Formula & Space group & Case & Method & Remark & Result & expt. \\
\hline
cubic Re2TaTi & Fm-3m, #225 & (110)-oriented surface, 6.7 Å film & DFT (LDA) & - & theoretical bandgap energy 0.00 eV & - \\
monoclinic MoSeS (molybdenum sulfoselenide) & C2/m, #12 & sheet, 2 layers & HSE06@PBE & - & theoretical bandgap energy 1.76 eV & MoSeS (P3m1): optical gap 1.68 eV (film, 1 layer, photoluminescence) \\
orthorhombic Ni2Pt & Immm, #71 & (100)-oriented surface, 5.3 Å film & DFT-PBEsol & - & DOS near EF (about ±0.2 eV) 1.954 states/eV per atom; spin polarisation near the Fermi level -77.70 %; largest on-site spin moment 0.886 Bohr magnetons & - \\
monoclinic AlIn2N3 & Cm, #8 & neutral point defect Vac_{N} (site 3 of 6), 24-atom cell, from the pure elements & MACE-MPA-0 (machine-learned potential) & - & defect formation enthalpy ΔHf 2.51 eV & - \\
BiSb & P2/m & - & DFT-PBEsol & - & shortest interatomic distance 2.925 Å & - \\
chalcopyrite zinc tin diarsenide & I-42d, #122 & (110)-oriented surface, 10.3 Å film & DFT-PBEsol & - & γ_surf 0.65 J/m2 & - \\
orthorhombic AgAu2Zr5Hf & Fmm2, #42 & (100)-oriented surface, 9.2 Å film & DFT (LDA) & doubtful: it includes the strain energy of another functional's geometry & γ_surf 2.12 J/m2 & - \\
monoclinic Ni2FeTi2Zr & P2_1/m, #11 & - & DFT-PBEsol & - & shortest interatomic distance 2.456 Å & - \\
stishovite (silicon(IV) oxide) & P4_2/mnm, #136 & (001)-oriented surface, 5.4 Å film & DFT-PBEsol & - & nearest-neighbor distance averaged over all atoms 1.674 Å; film thickness (nucleus to nucleus) 6.049 Å; shortest interatomic distance 1.674 Å & - \\
TiVFe2 & P4/mmm & (110) surface, 8.1 Å film & DFT-PBE & doubtful: it includes the strain energy of another functional's geometry & γ_surf 2.33 J/m2 & - \\
YGaAl4N6 & Cm & neutral N vacancy (site 1 of 6), 36-atom cell, from the pure elements & DFT (r2SCAN) & doubtful: it includes the strain energy of another functional's geometry & defect formation enthalpy ΔHf 3.22 eV & - \\
tetragonal Zn2MgO3 & I-4m2, #119 & point defect La_{Mg}, 1 in 5 & DFT-PBEsol & - & lattice parameter a 3.309 Å; mean dopant–neighbour distance over the 4 closest atoms 2.263 Å; relative change in volume per atom 4.934 % & - \\